First-principles data

formula	space group	case	method	remark	computed Eg^dir [eV]	lab value
BAlN₂(010) surface	Pmn2₁, orthorhombic	film thickness 20.2 Å	HSE06@PBE	doubtful: the step to a band edge, which was taken from another method's bands, may not hold here	0.824	-
RbF (rubidium fluoride)	-	slab model of the (001) surface, thickness t ≈ 11 Å	PBEsol+D3(BJ)	doubtful	5.744	-
zinc-blende ZnS(110) surface	-	film thickness 7.6 Å	r²SCAN	-	3.018	bulk ZnS (sphalerite, F-43m): band gap 3.6 eV
tetragonal silver monoiodide	P4/nmm, tetragonal	2D sheet, 1L	PBE+D4	-	2.061	bulk AgI (wurtzite, P63mc): band gap 2.8 eV (300 K)
Bi₂Li₉Sb(001) surface	Immm, orthorhombic	film thickness 7.0 Å	HSE06@PBE	-	1.028	-
1T-hafnium(IV) selenide	-	2D sheet, 3-layer-thick film	PBE0@PBE	-	3.031	bulk HfSe2 (1T, P-3m1): smallest direct gap 2.02 eV (reflectivity)
θ-aluminum(III) oxide(001) surface	-	film thickness 16.5 Å	PBE	-	2.811	bulk Al2O3 (sapphire, R-3c): band gap 9.0 eV (300 K)
AlGa₂PAs₂(010) surface	Imm2, orthorhombic	film thickness 18.0 Å	HSE06@PBE	-	2.028	-
chalcopyrite zinc germanium diphosphide(110) surface	-	film thickness 7.8 Å	HSE06@PBE	-	1.786	bulk ZnGeP2 (chalcopyrite, I-42d): smallest direct gap 2.37 eV (298 K)
2H-zinc monoselenide	-	-	HSE06@PBE	-	2.422	band gap 2.83 eV (wurtzite, 300 K, direct)
MgO (magnesium monoxide)	Fm3̄m, cubic	(001) surface, film thickness 12.8 Å	PBE+D4	-	3.721	bulk MgO (Fm-3m): band gap 7.6 eV
CdPbS₂(100) surface	Pmn2₁, orthorhombic	film thickness 3.9 Å	HSE06	-	2.149	-
zinc-blende gallium monoarsenide(110) surface	F4̄3m, cubic	film thickness 16.3 Å	HSE06@PBE	-	1.294	bulk GaAs (cubic, F-43m): band gap 1.42 eV (direct)
AlGaAsSb(112̄0) surface	P3m1, trigonal	film thickness 8.4 Å	PBE+D3(BJ)	-	1.251	-
HgCdSTe(112̄0) surface	P3m1, trigonal	film thickness 8.9 Å	PBEsol+D3(BJ)	-	1.066	-
Ge₃Si(101̄0) surface	P6₃mc, hexagonal	3.5 Å film with H-terminated surfaces	HSE06@PBE	-	2.371	-